First-principles data

1. Hf₃VO₈ [C2/m]: DFT-PBEsol V/N 11.8 Å^3/atom
2. SnSSe [P3m1], ordered P3m1 structure with 10% unlike-atom pairs: r²SCAN+D3(BJ) E − E(P3m1 order, 20% unlike pairs) -0.070 meV atom⁻¹
3. calcite-type indium borate, (101̄0) in-plane biaxial strain of -4.5%: DFT-PBEsol me* 0.45 mₑ
4. TlInV₂O₆ [R3̄], ordered R3̄ structure with 0% unlike-atom pairs: DFT-PBEsol energy difference ΔE with respect to the R3 ordered configuration 14.46 meV atom⁻¹
5. TaNb2Mo3Co7 [R3m]: SevenNet-l3i5 (machine-learned potential) formation energy from the elements -0.19 eV atom⁻¹
6. WZ indium phosphide, +1.6% uniaxial strain parallel to [11̄00]: DFT-PBEsol wavenumber of the lowest-lying optical phonon at the Brillouin zone centre (negative if imaginary) 51.93 cm-1
7. Mo2S3Te, sheet, -1.5% biaxial strain in its plane: GLLB-SC harmonic average of the effective mass of holes over crystal directions 4.545 mₑ
8. SnSiO4 [F222]: DFT-PBE me* 0.60 mₑ
9. high quartz (silica): DFT-PBE calculated direct band gap 5.788 eV; vs observed: SiO2 (P42/mnm): optical gap 8.75 eV (single crystal, 290 K, optical absorption threshold)
10. Sc₅Al₂N₇ [R3̄m], (0001) in-plane biaxial strain of +0.5%: PET-OMat-S (machine-learned potential) E_strained − E_unstrained 0.796 meV atom⁻¹, average in-plane stress (tensile positive) 2.390 GPa
11. GeSi₄ [Cm]: DFT-PBE V/N 21.0 Å^3/atom
12. BaSrSnTiO₆ [Pmmm], +1% uniaxial strain parallel to [001]: SevenNet-0 (machine-learned potential) V/N 13.6 Å^3/atom